compound  symmetry  system  measured  functional  remark  result
LaYO3  P3m1, #156  -  LaYO3 (Pnma): static permittivity = 29 (film, La2O3 and Y2O3 combined 1:1)  PBEsol  -  static dielectric constant 21.7
ZrSeTe  -  2D form, under an in-plane biaxial strain of +2%  -  PBE  -  mean distance to the nearest neighbour 2.781 Å; height between the outermost atoms 3.293 Å; shortest distance from Zr to its first shell of neighbours 2.701 Å; longest distance from Zr to its first shell of neighbours 2.941 Å
In2TiMoO6  P4/mmm, #123  -  -  r2SCAN  doubtful  density of states within about 0.2 eV of the Fermi level 0.478 states/eV per atom
Zr2TaCo3  Cm, #8  at the lattice parameters of Ti2TaCo3  -  PBEsol  -  density of states within about 0.4 eV of the Fermi level 0.801 states/eV per atom
Ba2FeAs2O8  C2/m  -  -  PBE+U  -  net magnetic moment 0.00 μB/atom
Co2AuIn2  P3m1  -  -  PBEsol  -  volume 16.5 Å³/atom
HP-LaPdSn  -  -  -  PBEsol  -  formation energy -0.97 eV/atom
Ge5SiN8  R-3m, #166  -  -  r2SCAN  -  hole mass (harmonic mean over directions) 0.771 m_e
Hg4BeSeTe4  R3m  -  -  r2SCAN+D3(BJ)  -  volume 31.1 Å³/atom
MnNi4Co5  P3m1  -  -  PBEsol  -  theoretical band gap 0.00 eV
cubic BaTiO3  Pm-3m, #221  -  volume = 12.86 Å³/atom (diffraction)  r2SCAN  -  volume 12.7 Å³/atom
Ge2Fe2O5  P-3m1  -  -  LDA  -  theoretical band gap 0.00 eV
ZnSiO3  Imm2  -  ZnSiO3 (C2/c): volume = 11.05 Å³/atom (diffraction)  MACE-MPA-0 (machine-learned potential)  -  volume 9.2 Å³/atom
SnGe5Si2  P3m1, #156  uniaxial strain ε = -0.5% along [0001]  -  r2SCAN  -  lattice constant a 4.039 Å; lattice constant c 13.25 Å; density 4.774 g/cm³; mean distance to the nearest neighbour 2.445 Å; shortest distance from Sn to its first shell of neighbours 2.549 Å; longest distance from Sn to its first shell of neighbours 2.625 Å
Al2NP  R3m  +1.12% shear strain between [0001] and [1-100]  -  PBE+D3(BJ)  without LO-TO splitting  highest zone-center phonon frequency 646 cm-1
InGaN2  R3m  -0.5% uniaxial strain along [0001]  -  PBEsol  -  volume 13.4 Å³/atom
SnSe2  -  sheet  -  optB88-vdW  -  electron affinity 5.54 eV
ZnPb3O4  P4mm, #99  +1% [100] uniaxial strain, lateral dimensions fixed  -  r2SCAN+rVV10  -  hole mass (harmonic mean over directions) 1.741 m_e; energy relative to the unstrained cell 0.534 meV/atom; uniaxial stress, positive in tension 1.051 GPa
TiN  P63/mmc, #194  -  -  LDA  doubtful  mean Fermi velocity 3.769 10⁵ m/s
InGa3Te4  P3m1  -  -  rVV10  -  shear modulus (Hill average) 14.64 GPa; Young's modulus (Hill average) 36.96 GPa; elastic constant C11 59.70 GPa; elastic constant C12 18.80 GPa; elastic constant C13 12.85 GPa; elastic constant C33 34.54 GPa
PbGe3  Cm, #8  -  -  PBEsol  -  volume 26.8 Å³/atom
Co4GeSi3  R3  -0.5% biaxial strain in the (0001) plane  -  PBEsol  -  volume 10.8 Å³/atom
TiMo3Se4Te4  P3m1, #156  +1% biaxial strain parallel to (0001)  -  PBE+D3(BJ)  -  density of states within about 0.4 eV of the Fermi level 0.325 states/eV per atom; energy relative to the unstrained cell 1.957 meV/atom; mean in-plane stress, positive in tension 1.532 GPa
Pt2PdNiSi4  Pm  -  -  MACE-MPA-0 (machine-learned potential)  -  shear modulus (Hill average) 67.26 GPa; Young's modulus (Hill average) 177.4 GPa